First-principles data

| crystal | symmetry | system | observed | theory | remark | result |
|---|---|---|---|---|---|---|
| Ga$_4$Ba | I4/mmm, no. 139 | - | volume 22.48 Å³/atom (diffraction) | r2SCAN+SOC | - | volume per atom 22.4 A^3/atom |
| InCuPdTi | F$\bar{4}$3m, no. 216 | (1 1 0) face, 8.9 Å film | - | DFT-PBEsol | - | work function φ 4.37 eV |
| Au$_2$Ca$_4$Ge | R$\bar{3}$m, no. 166 | - | - | DFT-PBEsol | - | density of states within about 0.2 eV of the Fermi energy 0.329 states/eV per atom |
| Rb2TeO2F4 | I4/m | (101) surface, 10.2 Å film | - | hybrid DFT (HSE06) | - | E$_{vac}$ − E$_{VBM}$ 7.55 eV |
| ZnSc$_3$Ca$_3$S$_8$ | R$\bar{3}$m, no. 166 | $\mathrm{Te_{S}}$ defect (6-fold site), 1 in 16 | - | PET-OMAD-S (machine-learned potential) | - | substitution energy 2.29 eV |
| LaAu6Si2 | P4/mmm | Ge substituting for Si, 1 in 8 | - | hybrid DFT (HSE06) | - | substitution energy 0.21 eV |
| Al$_8$CoTi$_3$ | P2/m, no. 10 | - | - | DFT (r2SCAN) | - | density of states within about 0.4 eV of the Fermi energy 0.451 states/eV per atom |
| RuNi2Cu | R3m | (11-20) surface, 3.8 Å film | - | DFT (r2SCAN) | - | near-E$_F$ spin polarization -33.81 %; highest spin moment of any atom 1.512 μB |
| Zn$_5$Hf$_4$Sc | P4/mmm, no. 123 | (1 0 1) face, 9.6 Å film | - | HISS | doubtful: it includes the strain energy of another functional's geometry | surface formation energy 2.03 J/m² |
| ZrHf$_3$O$_8$ | Pm, no. 6 | $\mathrm{F_{O}}$ defect (site 2 of 8), 1 in 16 | - | DFT (r2SCAN) | - | substitution energy 1.21 eV |
| NbVMo6 | P4/mmm | - | - | DFT (r2SCAN) | - | density of states within about 0.4 eV of the Fermi energy 0.516 states/eV per atom |
| Y2IrSi2 | P4/mbm | (100) surface, 9.7 Å film | - | HISS+SOC | - | calculated band gap 0.00 eV |